Simulation summary

Task: estimate the DD-PBE0 result for Sr2SnO4 (Cmce).
Answer: calculated widest gap near the Fermi level 5.640 eV and calculated gap between filled and empty levels 5.640 eV
In the lab, it shows an optical gap of 4.6 eV (roughly, at an unstated temperature, by optical absorption).

Task: estimate the HSE06 result for a P_Se center (site 1 of 4) in Mg3Cd3Se4Te2 (P3m1) (site fraction 1/16) (remark: doubtful: a missing or small moment may come from starting with too little spin, or none).
Answer: calculated widest gap near the Fermi level 1.549 eV, net spin moment of the cell 0.000 μB and largest spin moment on one atom 0.000 μB

Task: estimate the HISS result for CdHg2ZnTe4 (P-42m).
Answer: calculated widest gap near the Fermi level 1.192 eV and calculated gap between filled and empty levels 1.192 eV

Task: estimate the HSE06 result for stishovite (SiO2).
Answer: calculated widest gap near the Fermi level 7.674 eV and calculated gap between filled and empty levels 7.674 eV
In the lab, SiO2 (P42/mnm) shows an optical gap of 8.75 eV (single crystal, 290 K, optical absorption threshold).

Task: estimate the r²SCAN+rVV10 result for Cl substituting for C in rhombohedral graphite (C) (R-3m) (1 in 64) (remark: doubtful: the cell's symmetry or starting geometry may have kept it from a lower structure).
Answer: calculated widest gap near the Fermi level 0.288 eV and calculated gap between filled and empty levels 0.000 eV
Experimentally, undoped C (phase not stated) has a band gap of 5.5 eV (indirect).

Task: estimate the HSE12 result for a neutral Te-on-S antisite in CdZn2STe2 (P3m1) (24-atom cell).
Answer: calculated widest gap near the Fermi level 2.111 eV and calculated gap between filled and empty levels 2.111 eV

Q: What does DD-r²SCANH give for MgPb2Se3 (P-3m1)?
A: The calculated widest gap near the Fermi level is 0.781 eV and the calculated gap between filled and empty levels is 0.781 eV.

Task: estimate the rVV10 result for a Mn_Ga center in 2H-GaS (site fraction 1/16).
Answer: calculated widest gap near the Fermi level 0.476 eV and calculated gap between filled and empty levels 0.178 eV
In the lab, undoped GaS (layered hexagonal, P63/mmc) shows a band gap of 2.52 eV (photoconductivity spectroscopy).

Q: What does PBEsol give for a Cl_O center (next to 1 Ga and 1 Ta) in Ba4GaTaO8 (Cmmm) (site fraction 1/24)?
A: The calculated widest gap near the Fermi level is 3.200 eV and the calculated gap between filled and empty levels is 0.000 eV.

Q: What does rVV10 give for a Te_Hf center in 1T-HfSe2 (P-3m1) (site fraction 1/9)?
A: The calculated widest gap near the Fermi level is 0.604 eV and the calculated gap between filled and empty levels is 0.604 eV.
Experimentally, undoped HfSe2 (CdI2 type, P-3m1) has a band gap of 1.13 eV (indirect, optical absorption).

Q: What does HISS give for a neutral O vacancy in ZnInNO (Pmc21) (32-atom cell)?
A: The calculated widest gap near the Fermi level is 2.096 eV and the calculated gap between filled and empty levels is 2.096 eV.

Q: What does HSE06 give for a V_H (q = 0) center in K4H3F (Pm-3m) (cell size N_atoms = 32)?
A: The calculated widest gap near the Fermi level is 2.825 eV, the calculated gap between filled and empty levels is 1.279 eV, the net spin moment of the cell is 1 μB and the largest spin moment on one atom is 0.015 μB.

Task: estimate the HSE06 result for Ge-site vanadium in Ag2In2GeSe6 (Cc) (site fraction 1/4).
Answer: calculated widest gap near the Fermi level 1.467 eV, calculated gap between filled and empty levels 1.467 eV, net spin moment of the cell 1 μB and largest spin moment on one atom 1.096 μB
In experiments on undoped Ag2In2GeSe6 (Cc), the optical gap is 1.59 eV (single crystal, 200 K).

Task: estimate the PBEsol result for a neutral Zn vacancy (site 1 of 6) in CdZn3O4 (Pm) (32-atom cell) (remark: doubtful: the moment doesn't fit the electron count, so bands are partly filled on this k-mesh).
Answer: calculated widest gap near the Fermi level 0.332 eV and calculated gap between filled and empty levels 0.000 eV
As measured, CdZn3O4 (alloy, P63mc) has a band gap of 2.46 eV (film, near-band-edge luminescence).

Task: estimate the CAM-B3LYP result for a Co_Au center in LaAuO3 (P21/m) (site fraction 1/6).
Answer: calculated widest gap near the Fermi level 6.430 eV, calculated gap between filled and empty levels 6.430 eV, net spin moment of the cell 2 μB and largest spin moment on one atom 1.813 μB

Task: estimate the optB88-vdW result for a Bi_Sn center (site 1 of 2) in SrCaSn2Te4 (P2/m) (site fraction 1/8).
Answer: calculated widest gap near the Fermi level 0.977 eV and calculated gap between filled and empty levels 0.000 eV

Task: estimate the PBEsol result for a Cr_Mn center in BaMnF4 (Cmc21) (site fraction 1/4) (remark: not the ground state; doubtful: two programs disagree under PBEsol).
Answer: calculated widest gap near the Fermi level 1.240 eV and calculated gap between filled and empty levels 1.240 eV

Task: estimate the HSE06 result for a Na_Ga center in wolframite-type GaTaO4 (site fraction 1/4).
Answer: calculated widest gap near the Fermi level 3.531 eV, calculated gap between filled and empty levels 0.217 eV, net spin moment of the cell 2 μB and largest spin moment on one atom 0.457 μB
Measurements on undoped GaTaO4 (P2/c) find a band gap of 4.61 eV (powder, diffuse reflectance).

Q: What does HSE06 give for O substituting for N (site 2 of 4) in SnSi2N4 (Cc) (1 in 16)?
A: The calculated widest gap near the Fermi level is 1.465 eV, the calculated gap between filled and empty levels is 0.942 eV, the net spin moment of the cell is 1 μB and the largest spin moment on one atom is 0.317 μB.

Task: estimate the HISS result for Mo substituting for La (site 1 of 2) in cubic La2O3 (Ia-3) (1 in 16) (remark: doubtful).
Answer: calculated widest gap near the Fermi level 3.092 eV
As measured, La2O3 (C-form, Ia-3) has an optical gap of 5.6 eV (film, onset of strong absorption, UV absorption edge).

Task: estimate the HSE06 result for a Mn_Ti center in ilmenite NiTiO3 (dopant: Mn, 7.14%) (remark: not the ground state).
Answer: calculated widest gap near the Fermi level 3.633 eV, calculated gap between filled and empty levels 3.633 eV, net spin moment of the cell 31 μB and largest spin moment on one atom 2.789 μB

Q: What does PBEsol give for a F_N center in SiC2N4 (Pn-3m) (site fraction 1/16)?
A: The calculated widest gap near the Fermi level is 3.732 eV and the calculated gap between filled and empty levels is 3.732 eV.

Q: What does DD-RSH-CAM give for a Nb_Ta center (site 1 of 2) in K2NaTa3O9 (P-3m1) (site fraction 1/6) (remark: doubtful: the cells may differ in a second way, such as a distortion that only some of them made, so their differences needn't come from the stated change)?
A: The calculated widest gap near the Fermi level is 4.540 eV and the calculated gap between filled and empty levels is 4.540 eV.

Q: What does LAK give for a V_As (q = 0) center in GaAl3P2As2 (Amm2) (cell size N_atoms = 32)?
A: The calculated widest gap near the Fermi level is 0.638 eV and the calculated gap between filled and empty levels is 0.071 eV.

Q: What does HSE06 give for an O_i (q = 0) center in In7AlP8 (Fmm2) (cell size N_atoms = 32)?
A: The calculated widest gap near the Fermi level is 1.698 eV and the calculated gap between filled and empty levels is 1.698 eV.

Q: What does HSE06+D3(BJ) give for In2Te5(I)?
A: The calculated widest gap near the Fermi level is 1.251 eV and the calculated gap between filled and empty levels is 1.251 eV.

Q: What does HSE06 give for an Al_In center in InFeB2O6 (R-3) (site fraction 1/4) (remark: not the ground state)?
A: The calculated widest gap near the Fermi level is 3.313 eV, the calculated gap between filled and empty levels is 3.313 eV, the net spin moment of the cell is 20 μB and the largest spin moment on one atom is 4.291 μB.

Q: What does HSE06 give for K2SnHfSe4 (P2/m)?
A: The calculated widest gap near the Fermi level is 0.565 eV and the calculated gap between filled and empty levels is 0.565 eV.

Task: estimate the r²SCAN+rVV10 result for an Au_Zn center in ZnTe (P6422) (site fraction 1/12).
Answer: calculated widest gap near the Fermi level 0.708 eV and calculated gap between filled and empty levels 0.000 eV
As measured, undoped ZnTe (F-43m) has a band gap of 2.39 eV (2 K).

Task: estimate the PBEsol+SOC result for a V_U (q = 0) center in Li3UO4 (I4/mmm) (cell size N_atoms = 40).
Answer: calculated widest gap near the Fermi level 1.246 eV and calculated gap between filled and empty levels 0.114 eV

Task: estimate the PBEsol result for Se substituting for O (site 1 of 3) in a sheet of AsO2 (1 in 16).
Answer: calculated widest gap near the Fermi level 2.942 eV and calculated gap between filled and empty levels 2.942 eV

Q: What does HSE06 give for Ga2Al4As3Sb3 (Pm)?
A: The calculated widest gap near the Fermi level is 1.157 eV and the calculated gap between filled and empty levels is 1.157 eV.